First-principles data

1. molybdenum(IV) selenide, atomically thin sheet, on the lattice of MoS2: r²SCAN electron affinity χ 3.82 eV
2. GaN$_6$Sc$_4$Y (Cm): GGA-PBEsol hole effective mass (harmonic mean over directions) 0.570 m₀
3. SnHfO3 (R-3), -1.5% biaxial strain in the (0001) plane: rev-vdW-DF2 hole effective mass (harmonic mean over directions) 0.549 m₀, energy difference ΔE with respect to the unstrained lattice 5.125 meV atom⁻¹, average in-plane stress (tensile positive) -3.081 GPa
4. Ge2Ga2Te5 (P-3m1): DFT-LDA cell volume per atom 25.1 Å³ per atom
5. beta-SnSe (Cmcm): HSE06@PBE (remark: doubtful: the step to a band edge, which was taken from another method's bands, may not hold here) theoretical band gap E$_g$ 0.48 eV; vs experiment: SnSe (orthorhombic layered (GeS type), Pnma): band gap 0.8 eV (single crystal, 300 K, optical reflectance)
6. Au$_2$NiPtSi$_4$ (Pm): MACE-MPA-0 (machine-learned potential) G$_{VRH}$ 25.37 GPa, VRH Young's modulus 69.81 GPa, ν$_{VRH}$ 0.376, longitudinal sound speed in the polycrystalline material 3.659 km/s, speed of sound (shear waves, polycrystal) 1.632 km/s, Debye characteristic temperature from elastic data 215.1 K
7. AsAuCu$_2$S$_4$ (P-42m): GGA-PBE cell volume per atom 20.2 Å³ per atom
8. zircon-type bismuth orthovanadate: B3LYP theoretical minimum direct energy gap 4.143 eV
9. silicon dioxide (I4$_1$/amd), +4.5% biaxial strain in the (100) plane: GGA-PBEsol energy difference ΔE with respect to the unstrained lattice 46.54 meV atom⁻¹, average in-plane stress (tensile positive) 17.74 GPa
10. niobium(IV) selenide, atomically thin sheet: GGA-PBE work function 5.54 eV
11. Mo$_2$TaTe$_8$Ti (Pmm2): r2SCAN+rVV10 DOS within ~0.4 eV of E$_F$ 0.554 states/eV per atom
12. GaBAsSb (P3m1): DFT-LDA DOS within ~0.2 eV of E$_F$ 0.374 states/eV per atom, avg. Fermi velocity v$_F$ 8.869 10⁵ m/s
13. BCo$_3$La (Pm-3m): MACE-MPA-0 (machine-learned potential) formation energy from the elements -0.18 eV/atom
14. rutile stannic oxide (P4$_2$/mnm): DFT-LDA cell volume per atom 12.2 Å³ per atom; vs experiment: volume 11.92 Å³/atom (diffraction)
15. AuNiSe$_2$ (Amm2): GGA-PBEsol maximum first-shell bond length around selenium 2.574 Å
16. O$_5$VW (Pmm2), +1.5% biaxial strain in the (001) plane: PET-OMat-S (machine-learned potential) cell volume per atom 13.7 Å³ per atom